PBE+D3+U run on B4 ZnO, (10-10) facet, film thickness 5.6 Å finished: ionisation energy = 6.2 eV [lab value: ionisation energy 8 eV ((10-10) face)]
PBE+D4 run on Rb₂BrI (P4/mmm) finished: mean atomic volume = 40 Å^3/atom
r2SCAN+D3(BJ) run on SnPt2S2Se4 (C2), sheet, 1 layer finished: electron affinity χ = 4.3 eV
PBE+D3(BJ) run on WMoS₂Te₂ (P3m1) finished: cell length a = 3.313 angstrom, cell length c = 12.77 angstrom
PBE+D3 run on Al2NP (R-3m), Si substituting for N, 1 in 7 finished: density of states N(E) averaged over approximately EF ± 0.4 eV = 0.183 states/eV per atom
DFT (LDA) run on AlTaO4 (I41md), (110) surface, 6.9 Å film (remark: doubtful: it includes the strain energy of another functional's geometry) finished: specific surface energy = 1.5 J/m²
DFT-PBE run on dolomite-type BaB2TiO6 (R-3) finished: formation energy per atom = -2.8 eV atom⁻¹
DFT-PBE run on YIn₂GaN₄ (Cm), (010) facet, film thickness 8.9 Å finished: ionisation energy = 4.4 eV
MACE-MPA-0+D3(BJ) (machine-learned potential) run on ZnSnSbP (Cc) finished: mean atomic volume = 26 Å^3/atom
DFT-PBEsol run on In4Sb3As (P-43m), neutral As vacancy, 32-atom cell, from the pure elements finished: energy of formation = 2.5 eV
WC run on LiCuO₂ (C2/m) finished: mean atomic volume = 9 Å^3/atom
revTPSS run on YTaO4 (I-4m2), neutral O vacancy (next to 2 Ta), 30-atom cell (remark: doubtful) finished: total magnetization of the cell = 0.111 Bohr magnetons, largest on-site spin moment = 0.014 Bohr magnetons